Computed values

At the r²SCAN level, the Ru_{Nb} defect (5-fold site) in Ba₂Nb₅O₉ (P4/mmm, No. 123) (sublattice concentration 1/10) shows a substitutional energy of 3.03 eV.
According to SevenNet-l3i5 (machine-learned potential), the V_{In}⁰ defect (site 2 of 2) in MnPt₁₂In₃ (P4/mmm, No. 123) (32-atom supercell, referenced to the pure elements) has a defect formation energy of 2.35 eV.
According to HSE, YScFe₂CGe₂ (Cm, No. 8) (remark: doubtful: it includes the strain energy of another functional's geometry) has a formation energy of -0.24 eV/atom.
At the GGA-PBEsol level, ordered Hf₀.₅Ti₀.₅Ge₂ (Amm2, No. 38) shows a formation energy of -0.53 eV/atom.
According to DFT-LDA, a 2D form of BiTeSe₄ (P1̄, No. 2) (3 layers thick) has a work function Φ of 5.98 eV.
At the r²SCAN level, Ag2PdO2 (Immm) shows a V/N of 13.6 Å^3/atom. Measurements on Ag2PdO2 (Immm) find a volume of 13.56 Å³/atom (diffraction).
According to r²SCAN, the Mg_{Sr} defect in BaSrRhGe (R3m, No. 160) (sublattice concentration 1/7) has an average DOS within approximately ±0.4 eV of the Fermi level of 0.859 states/eV per atom.
At the r2SCAN+SOC level, the (010) surface of PtPd5GeSi2 (Amm2) (5.6 Å film) (remark: doubtful: the k-mesh, or the interpolation on it, may be too coarse) shows a work function Φ of 4.66 eV.
At the HSEsol level, the (001) surface of Au6Ag5In (Immm) (12.2 Å film) shows a work function Φ of 4.55 eV.
According to PET-MAD-S 1.6 (machine-learned potential), the (112̄0) SrPdP surface (P6₃/mmc, No. 194) (film 4.1 angstroms in thickness) has an E_surf of 1.02 J/m².
At the GGA-PBEsol level, the K_{Sc} defect (site 1 of 2) in Y₃ScO₆ (R3̄, No. 148) (sublattice concentration 1/4) shows a substitutional energy of 10.90 eV.
According to GGA-PBEsol, the V_{Cu}⁰ defect in Ir₃Cu (C2/m, No. 12) (supercell size: 36 atoms) has an average DOS within approximately ±0.4 eV of the Fermi level of 0.942 states/eV per atom.
According to HSE, Ti₃ZnN (R3̄m, No. 166) has a calculated Eg of 0.00 eV.
According to HISS, YNpSb₂ (P4/mmm, No. 123) has a total magnetic moment per atom of 0.99 μ_B/atom.
At the GGA-PBEsol level, Y2Ga3Al3 (R-3m) shows a C33 of 140.6 GPa, a C44 of 61.31 GPa, a polycrystalline Poisson's ratio ν (Hill average) of 0.256, a longitudinal wave speed cL in a polycrystal of 5.065 km s⁻¹, a transverse acoustic velocity vT in polycrystalline form of 2.900 km s⁻¹ and an elastic-constant Debye temperature TD of 360.6 K.
According to r2SCAN+rVV10, Sc₆MoAs₂ (P6̄2m, No. 189) has an average DOS within approximately ±0.4 eV of the Fermi level of 0.656 states/eV per atom.